DFT results

With SevenNet-0 (machine-learned potential), we obtain for β-K2CO3 [C2/c] (+1.5% uniaxial strain along [010]) a volume of 16 Å³/atom. In experiments on unstrained K2CO3 (P21/c), the volume is 15.71 Å³/atom (diffraction).
With PET-MAD-S 1.6 (machine-learned potential), we obtain for Al2AsSb [#115] a volume of 26 Å³/atom.
Calculations on Pb4SiC3 [#156] with LDA yield a volume of 19 Å³/atom.
Calculations on gray Se (-1.5% uniaxial strain along [11-20]) with rev-vdW-DF2 (remark: doubtful: it relaxed to a cell whose proportions differ from the given one's by over 8%) yield a volume of 25 Å³/atom. As measured, unstrained Se (P3221) has a volume of 27.10 Å³/atom (diffraction).
With PET-MAD-S 1.6 (machine-learned potential), we obtain for MoVN2 [#156] (P3m1 order with 19% unlike pairs) a volume of 9 Å³/atom.
Calculations on GeSi3 [#6] with GFN1-xTB (tight binding) yield a volume of 23 Å³/atom.
With PBEsol, we obtain for TiHfN2 [#123] (+2% biaxial strain in the (001) plane) a volume of 11 Å³/atom.
With PBE, we obtain for Al3Ru2Ta3 [#25] a volume of 16 Å³/atom.
Calculations on RuPdSi [#38] with PBEsol yield a volume of 14 Å³/atom.
Calculations on BaSrCd10 [P6/mmm] with PET-OMAD-S (machine-learned potential) yield a volume of 25 Å³/atom.
With SevenNet-l3i5 (machine-learned potential), we obtain for PbZrO3 [Pm-3m] (at 5 GPa) a volume of 14 Å³/atom. Experimentally, PbZrO3 (Pbam) at ambient pressure has a volume of 14.27 Å³/atom (100 K, diffraction).
Calculations on ZnCd2Te3 [#36] (+2% biaxial strain in the (010) plane) with SevenNet-0 (machine-learned potential) yield a volume of 35 Å³/atom.
Calculations on RbOs2O6 [Fd-3m] (-0.75% biaxial strain in the (001) plane) with PBEsol yield a volume of 14 Å³/atom. When unstrained RbOs2O6 (Fd-3m) is measured, the volume is 14.37 Å³/atom (300 K, diffraction).
With r²SCAN, we obtain for Al5P2As3 [#160] (-0.5% biaxial strain in the (0001) plane) a volume of 22 Å³/atom.
Calculations on GeSi2C2Sn [#156] (+2.25% biaxial strain in the (0001) plane) with PBEsol yield a volume of 16 Å³/atom.
Calculations on B20 CoSi with PBE yield a volume of 11 Å³/atom.
With PBE, we obtain for Cs3HBr2 [#187] a volume of 45 Å³/atom.
Calculations on Zr3NbO8 [#115] (-3% biaxial strain in the (001) plane) with PET-OMAD-S (machine-learned potential) yield a volume of 10 Å³/atom.
Calculations on V2O5 [#59] (+2% uniaxial strain along [100]) with PET-OMAD-S (machine-learned potential) (remark: doubtful: it relaxed to a cell whose proportions differ from the given one's by over 8%) yield a volume of 13 Å³/atom. Measurements on unstrained V2O5 (Pmmn) find a volume of 12.65 Å³/atom (diffraction).
With WC, we obtain for Pb5S2Se3 [#71] (at 0.5 GPa) a volume of 28 Å³/atom.
Calculations on SnSSe [#8] (-1.6% biaxial strain in the (001) plane) with PBE+D3(BJ) yield a volume of 24 Å³/atom.
Calculations on PtMnGeSi [#4] with PET-OMat-S (machine-learned potential) yield a volume of 14 Å³/atom.
With PET-OMat-S (machine-learned potential), we obtain for PbZnSeTe [Fmmm] (at 2 GPa) (remark: doubtful: it relaxed to a cell whose proportions differ from the given one's by over 8%) a volume of 27 Å³/atom.
Calculations on NaLiMg2F6 [Amm2] with PBEsol+D3 yield a volume of 10 Å³/atom.
Calculations on InScO3 [#148] with LDA yield a volume of 12 Å³/atom.
Calculations on Ru4PbSi3 [R3] with PBEsol yield a volume of 14 Å³/atom.
Calculations on Al2CoPt [#225] with SevenNet-0 (machine-learned potential) yield a volume of 13 Å³/atom.
With PBE, we obtain for Sr2ZrPbO6 [P4mm] a volume of 15 Å³/atom.
With PBE+D3(BJ), we obtain for CdGeS2 [I4/mcm] (+0.75% uniaxial strain along [001]) a volume of 25 Å³/atom.
With PET-OMat-S (machine-learned potential), we obtain for Pd3As [#82] a volume of 16 Å³/atom.
With SCAN, we obtain for WNbSi2 [#47] (at 3 GPa) a volume of 15 Å³/atom.
With PBEsol, we obtain for Mg4TeO7 [#216] (-1.2% biaxial strain in the (001) plane) a volume of 13 Å³/atom.